DFT results

Calculations on AuCrF4 (P21/m) with PBE+U yield an energy of formation of -2.1 eV per atom. With rSCAN, we obtain for tetragonal ZrNbCN (P4/mmm, No. 123) a density of states within about 0.2 eV of the Fermi level of 0.361 states/eV per atom and a mean Fermi velocity of 7.858 10⁵ m/s. Calculations on tetragonal PbSi4Ge5 (I-4m2, No. 119) with GFN1-xTB (tight binding) yield a shear modulus (Hill average) of 31.78 GPa, a Young's modulus (Hill average) of 82.66 GPa, an elastic constant C11 of 117.4 GPa, an elastic constant C12 of 35.54 GPa and an elastic constant C13 of 53.43 GPa. Calculations on 2H-SnS2 with DFT-LDA (remark: doubtful: it includes the strain energy of another functional's geometry) yield an energy of formation of -0.5 eV per atom. Experiment gives it a formation enthalpy of -150 kJ/mol (298 K, thermochemical tables).